Cs2PdI6 (I4/mmm): calculated and measured properties

Lattice constant a. Calculations give 8.865 Å with PBEsol and 9.123 Å with r2SCAN. Experiment gives 8.987 Å (single crystal, single-crystal X-ray diffraction).

Lattice constant c. Calculations give 8.97 Å with PBEsol and 9.217 Å with r2SCAN. Experiment gives 9.24 Å (single crystal, single-crystal X-ray diffraction).